AlNaSe2 in C2, No. 5, under uniaxial strain of +2.4% in the [010] direction, other dimensions fixed
functional: r²SCAN
energy relative to the unstrained cell: 1.383 meV/atom
uniaxial stress, positive in tension: 0.488 GPa

stannite ZnCu2GeS4 in I-42m, No. 121, +2.4% [001] uniaxial strain
functional: r²SCAN
lowest optical phonon at the zone centre (negative if imaginary): 83.45 cm⁻¹

TaAuAl in P4/nmm
functional: BLYP
density of states within about 0.2 eV of the Fermi level: 0.495 states/eV per atom

α-Sn, +1% biaxial strain parallel to (110)
functional: PBEsol+D3(BJ)
density of states within about 0.2 eV of the Fermi level: 0.064 states/eV per atom
energy relative to the unstrained cell: 1.594 meV/atom
mean in-plane stress, positive in tension: 0.777 GPa

Mo2LaB2N in I4/mmm, No. 139
functional: PET-OMAD-S (machine-learned potential)
remark: without LO-TO splitting
highest zone-center phonon: 1231 cm-1

Sr2AuO2I in R-3m
functional: r²SCAN
lowest optical phonon at the zone centre (negative if imaginary): 51.18 cm⁻¹
mean electronic relative permittivity: 3.909
long-wavelength refractive index (mean over directions): 1.977
birefringence (extraordinary less ordinary index): 0.030

Mg2Cl3Br in Pmm2, No. 25
functional: r2SCAN+D3(BJ)
electron effective mass: 0.39 m_e

BaPdCdGa in R3m
functional: PET-MAD-S 1.6 (machine-learned potential)
shear modulus (Hill average): 16.85 GPa
Young's modulus (Hill average): 45.31 GPa
elastic constant C11: 84.16 GPa
elastic constant C12: 50.65 GPa
elastic constant C13: 32.89 GPa
elastic constant C33: 54.90 GPa

LiCaP in P-6m2
functional: GGA-PBEsol
bulk modulus: 50 GPa

AlScBi2O6 in R3, No. 146, +1.5% biaxial strain parallel to (0001)
functional: GGA-PBEsol
theoretical smallest direct gap: 2.970 eV

HgZnGe2O6 in R3, No. 146
functional: GGA-PBEsol
remark: doubtful
mean electronic relative permittivity: 5.748
long-wavelength refractive index (mean over directions): 2.397

BeCuInSe3 in Cm
functional: HSE06
theoretical smallest direct gap: 1.427 eV

ZnCdI3Br in P1, No. 1
functional: r2SCAN+D3(BJ)
remark: without LO-TO splitting
highest zone-center phonon: 209 cm-1

SrSiO3 in Pm-3m
functional: MACE-MPA-0+D3(BJ) (machine-learned potential)
volume: 9.9 Å³/atom
measured: SrSiO3 (C2/c): volume 14.87 Å³/atom (293 K, diffraction)

Ir2CaBaGe6 in Amm2, No. 38
functional: MACE-MPA-0 (machine-learned potential)
remark: without LO-TO splitting
highest zone-center phonon: 232 cm-1

In3AsS3 in Cm, +3% uniaxial strain along [001]
functional: GGA-PBEsol
lowest optical phonon at the zone centre (negative if imaginary): 27.15 cm⁻¹